- monoclinic TiTaSi4 (100) [C2/m, no. 12], 6.8-Å-thick slab: r²SCAN (remark: doubtful) electronic density of states near the Fermi level (within about 0.2 eV) 0.537 states/eV per atom
- tetragonal Ba2ZnTeO6 [I4/mmm, no. 139], point defect K_Ba, 1 of 6 replaced: PET-OMat-S (machine-learned potential) substitutional energy 4.17 eV
- HfTa2C3 [P-3m1], (10-10) surface, 8.3 Å film: GGA-PBEsol WF 4.53 eV
- AuFeSe2 [R3m]: GGA-PBE formation energy from the elements 0.02 eV/atom
- VPtSi [F-43m], (110) surface, 8.1 Å film: DFT-LDA magnetization M 0.24 μB per atom
- triclinic HgMgZnSe3 [P1, no. 1]: PBEsol+D3(BJ) (remark: doubtful: it includes the strain energy of another functional's geometry) formation energy referenced to the Imm2 phases of HgZn2Se3 and HgMg2Se3 6.147 meV per atom
- PdAuSn8 [C222]: GGA-PBE formation energy from the elements -0.15 eV/atom
- MgCd3O4 [Amm2]: r²SCAN formation energy from the elements -1.57 eV/atom
- monoclinic Na8Tl2ClF7Br2 [Pm, no. 6]: BLYP directional harmonic mean hole mass ⟨1/mh*⟩⁻¹ 0.787 m_e
- monoclinic Bi2Sb2SeTe5 [C2/m, no. 12], sheet, 2L: HSE06@PBE VBM depth below vacuum 4.93 eV
- cuprite Cu2O (111), 5.0-Å-thick slab: HSE03 electron affinity 4.23 eV [experiment: Cu2O (Pn-3m): electron affinity 3.1 eV (approximate value)]
- Cu3SbSe4 [I-42m], Zn substituting for Cu (site 1 of 2), 1 in 12: GGA-PBEsol substitutional energy -0.61 eV
- hexagonal Li9Ge4 [P63/mmc, no. 194]: PET-OMat-S (machine-learned potential) V/N 15.7 Å^3/atom [experiment: Li9Ge4 (Cmcm): volume 16.61 Å³/atom (diffraction)]
- trigonal Cd2MnS3 [P3m1, no. 156], point defect In_Cd (site 2 of 2), x_In = 25%: r²SCAN (remark: not the ground state; doubtful: the moment doesn't fit the electron count, so bands are partly filled on this k-mesh) calculated energy gap between occupied and unoccupied states 0.000 eV
- orthorhombic Zr3SiO8 [Cmmm, no. 65], point defect Bi_Zr (site 2 of 2), 1 of 6 replaced: GGA-PBE (remark: doubtful) total spin magnetic moment of the cell 0.333 μB, highest spin moment of any atom 0.056 μB
- monoclinic LaYO3 (001) [C2/m, no. 12], 5.7-Å-thick slab: DFT-LDA specific surface energy 0.90 J m⁻²
- Mg2Ge2C2SeS [Fmm2]: PET-MAD-S 1.6 (machine-learned potential) V/N 17.4 Å^3/atom
- cubic CeSn3 (111) [Pm-3m, no. 221], 5.4-Å-thick slab: MACE-MPA-0 (machine-learned potential) specific surface energy 0.66 J m⁻²
- Mg5Zn2O7 [C2/m], neutral O vacancy (next to 5 Mg and 1 Zn), 56-atom cell: PBE0@PBE calculated largest Eg near the Fermi energy 3.895 eV, calculated energy gap between occupied and unoccupied states 3.895 eV
- SiO2 [Ima2], neutral O vacancy (site 3 of 3), 36-atom cell, Si-rich: PET-OMat-S+D3(BJ) (machine-learned potential) formation enthalpy 1.17 eV
- cubic BAs, neutral point defect As_i, 32 atoms/cell: GGA-PBEsol (remark: doubtful: the moment doesn't fit the electron count, so bands are partly filled on this k-mesh) total spin magnetic moment of the cell 0.777 μB, highest spin moment of any atom 0.087 μB
- hexagonal BiTeCl [P63mc, no. 186], point defect Sb_Te, +4.5% biaxial strain in the (0001) plane (indexed on the ordered cell), 25% Sb doping: HSE (remark: doubtful) total spin magnetic moment of the cell 0.125 μB, highest spin moment of any atom 0.033 μB
- rhombohedral CdGeCl6 [R3, no. 146]: HSE06@PBE calculated E_gap 3.70 eV
- SnSe2, sheet, at an in-plane biaxial strain of +0.5%: PBE+D3(BJ) electron affinity 5.24 eV
- rhombohedral PbTiTe3 [R3m, no. 160]: rev-vdW-DF2 unit cell dimension a 4.010 Å, lattice parameter c 32.80 Å, ρ 6.957 g/cc, average nearest-neighbor distance ⟨dNN⟩ 2.876 Å, average interlayer distance d 10.93 Å
- orthorhombic Hf3NbO8 [Pmm2, no. 25], neutral point defect V_Hf (site 1 of 2), 24 atoms/cell: GGA-PBE (remark: doubtful) electronic density of states near the Fermi level (within about 0.4 eV) 0.347 states/eV per atom
- RuPtPd4Bi6 [R-3]: LAK electronic density of states near the Fermi level (within about 0.4 eV) 0.514 states/eV per atom
- trigonal Ga2PAs (11-20) [P3m1, no. 156], 7.8-Å-thick slab: GGA-PBEsol VBM depth below vacuum 5.36 eV
- orthorhombic Ca2Ag7 (001) [Cmcm, no. 63], 14.3-Å-thick slab: GGA-PBE specific surface energy 0.73 J m⁻²
- orthorhombic CoWP [Pnma, no. 62]: PET-OMat-S (machine-learned potential) V/N 12.2 Å^3/atom
- orthorhombic NbPdSi (001) [Pnma, no. 62], 11.2-Å-thick slab: GGA-PBE WF 4.23 eV
- monoclinic Mo2Te3S [Cm, no. 8], sheet, layer count 1: vdW-DF-C09 (remark: doubtful) electron affinity 4.25 eV